Pt2S3Se [No. 11], 2D slab, 2 layers by BEEF-vdW -> calculated band gap 0.88 eV
BaSF [No. 12] by HSE06 -> shortest distance between two atoms 2.095 Å
CoNi4Cu5 [C2/m], (100) surface, 12.4 Å film by r2SCAN -> surface energy 2.14 J/m²
Ti4VO8 [C2/m], neutral O vacancy (next to 2 Ti and 1 V), 26-atom cell by r2SCAN -> mean outward shift of the defect site's first shell of neighbours 0.051 Å, largest shift of a host atom 0.163 Å
zinc blende aluminum arsenide by HSE06@PBE -> calculated widest gap near the Fermi level 2.088 eV, calculated gap between filled and empty levels 2.088 eV [observed: band gap = 2.16 eV (approximate)]
GaAl5PAs5 [No. 25], neutral missing arsenic atom (site 4 of 5), 24-atom cell, from the pure elements by PET-OMat-S (machine-learned potential) -> formation energy 3.53 eV
Y6Si2SbTe3 [No. 2], neutral missing tellurium atom (site 2 of 2), 36-atom cell by r2SCAN+SOC -> density of states within about 0.4 eV of the Fermi level 0.309 states/eV per atom
Fe2Pd3Au [No. 123] by HSE06 -> density of states within about 0.2 eV of the Fermi level 0.364 states/eV per atom, spin polarisation near the Fermi level -44.64 %, largest spin moment on one atom 3.530 μB
InGaAl2P4 [No. 17], silicon at the phosphorus position (next to 4 Al), 1 in 16 by PBEsol -> calculated widest gap near the Fermi level 1.145 eV, calculated gap between filled and empty levels 0.000 eV
SrNi4O8 [No. 166] by PBEsol (remark: doubtful: the cell is unstable against strain in DFT) -> elastic constant C11 143.5 GPa, elastic constant C12 159.8 GPa, elastic constant C13 37.80 GPa, elastic constant C33 117.8 GPa, elastic constant C44 6.89 GPa
HfZr4Zn (1 1 0) surface [No. 123], 4.4 Å film by r2SCAN+SOC -> surface energy 1.55 J/m²
Ru2CoNi2Al5 [No. 99] by rev-vdW-DF2 -> density of states within about 0.2 eV of the Fermi level 0.394 states/eV per atom
SnSi5C4Ge2 [Pmm2], neutral Ge-on-Sn antisite, 48-atom cell by HSE06 -> density of states within about 0.4 eV of the Fermi level 0.080 states/eV per atom
Mn2Fe (1 0 0) surface [No. 12], 17.3 Å film by MACE-MPA-0 (machine-learned potential) -> surface energy 2.71 J/m²
Ga2Ge2O7 (0 1 0) surface [No. 12], 12.8 Å film by PBEsol -> electron affinity 5.31 eV
CdHg3S3Se [No. 1] by PBEsol -> volume 26.2 Å³ per atom
Mg4Cd2Y3Ag3 [Imm2] by HSE06 -> volume 22.0 Å³ per atom
Cu2ZnGeTeSe3 [No. 1] by r2SCAN -> formation energy -0.38 eV per atom
SrRh2Ga2 (1 0 0) surface [No. 139], 6.5 Å film by PBEsol -> surface energy 1.46 J/m²
YbPt3 (1 1 1) surface [No. 221], 4.7 Å film by HSE06 -> calculated band gap 0.00 eV
Ta3Nb4CN6 [No. 107], antimony at the niobium position (site 3 of 4), 12.5% Sb by MS-PBEl -> density of states within about 0.4 eV of the Fermi level 0.406 states/eV per atom
In5AlN2As4 [No. 156], silicon at the arsenic position (site 1 of 4), 1 in 12 by MS0 -> density of states within about 0.4 eV of the Fermi level 0.119 states/eV per atom
Y2Cr2CSi2 (1 0 0) surface [No. 12], 12.8 Å film by r2SCAN+rVV10 (remark: doubtful: it includes the strain energy of another functional's geometry) -> surface energy 2.06 J/m²
ZrSnTe2S2, sheet by HSE12s -> calculated band gap 0.00 eV
WMo2CrN4 (11-20) surface [No. 187], 5.6 Å film by HSE06 (remark: doubtful: it includes the strain energy of another functional's geometry) -> surface energy 2.44 J/m²
SrCuGaSi2 [I-4m2], (100) surface, 8.5 Å film by r2SCAN+SOC -> density of states within about 0.2 eV of the Fermi level 0.420 states/eV per atom
TeI4 [P-1], neutral I vacancy (site 4 of 4), 30-atom cell by rVV10 -> net spin moment of the cell 1 μB, largest spin moment on one atom 0.289 μB
Sn2Ge5 [No. 1], neutral antisite germanium on the tin sublattice (site 2 of 4), 28-atom cell by LDA -> density of states within about 0.4 eV of the Fermi level 0.072 states/eV per atom
CaMn2Bi2 (0 1 0) surface [No. 11], 4.0 Å film by r2SCAN (remark: not the ground state) -> density of states within about 0.2 eV of the Fermi level 0.493 states/eV per atom, spin polarisation near the Fermi level 64.77 %, largest spin moment on one atom 4.174 μB
Co [Fm-3m] by PBEsol -> density of states within about 0.2 eV of the Fermi level 1.143 states/eV per atom, mean Fermi velocity 3.740 10⁵ m/s, spin polarisation near the Fermi level -74.04 %, largest spin moment on one atom 1.618 μB [observed: Co (cubic close-packed (fcc), nanocrystalline, Fm-3m): ordered moment = 1.8 μB (film, 21.6 nm, for Co, 300 K, SQUID magnetometry)]
PbCd5S3Te3 [Cm], neutral Pb-on-Cd antisite (site 4 of 5), 36-atom cell by HISS -> calculated widest gap near the Fermi level 2.016 eV, calculated gap between filled and empty levels 2.016 eV
Hf5Te4 [No. 87], tungsten at the hafnium position (13-fold site), 1 in 15 by optPBE-vdW (remark: doubtful: it includes the strain energy of another functional's geometry) -> substitution energy 1.94 eV